Computed values

- corundum-type V2O3 [R-3c]: HSE06 (remark: doubtful) computed VBM–CBM gap 1.10 eV [measured: V2O3 (C2/c): band gap = 0.6 eV (at an unstated temperature)]
- triclinic CdB2ZrS3O3 [P1]: HISS lowest zone-center optical phonon frequency (negative if imaginary) 69.02 cm-1
- tetragonal AlGa3In2P6 [P-4m2]: SG4 E_f -0.30 eV/atom
- delta-GaSe [P63mc], -2% uniaxial strain along [1-100]: r²SCAN+D3(BJ) volume per atom 24.3 Å3/atom [measured: unstrained GaSe (P63mc): volume = 24.41 Å³/atom (diffraction)]
- trigonal MnPb2I6 [P-31m]: LDA highest spin magnetic moment among all atomic sites 4.284 μ_B, polycrystalline shear modulus in the Voigt-Reuss-Hill approximation 8.70 GPa, aggregate Young's modulus Y (VRH) 22.84 GPa, C11 39.59 GPa, C12 15.73 GPa, C13 12.64 GPa
- rhombohedral Mg2Ti3 [R-3m], (0001) biaxial strain, ε = -2.4%: MACE-MPA-0 (machine-learned potential) (remark: without LO-TO splitting) maximum zone-center phonon frequency (no LO-TO splitting) 292 cm-1
- monoclinic BiScSb2Se2Te4 [Pm], +1.5% equibiaxial strain in (010), other strain components zero: GLLB-SC computed lowest direct bandgap 1.311 eV
- Ti3ZrRu4 [Pmmm]: LDA volume per atom 14.5 Å3/atom
- Rb2MgZnSTe2 [Cm]: PBEsol lowest zone-center optical phonon frequency (negative if imaginary) 49.03 cm-1, average ε∞ 5.125, static refractive index n(0) averaged over directions 2.264
- trigonal Hf2N2S [P-3m1], at a pressure of 4 GPa: r2SCAN length of lattice vector a 3.547 Å, lattice parameter c 6.343 Å, mass density 10.02 g/cm³, ⟨dNN⟩ 2.232 Å, min. S–1NN distance 2.776 Å, longest S–neighbour distance in the first coordination sphere 3.092 Å
- ScRh2Ag [P4/mmm]: BEEF-vdW bulk modulus B0 138 GPa
- orthorhombic Nb2Ta2CN [Imm2], lattice fixed to that of Ta2Mo2CN: HSE06 computed VBM–CBM gap 0.00 eV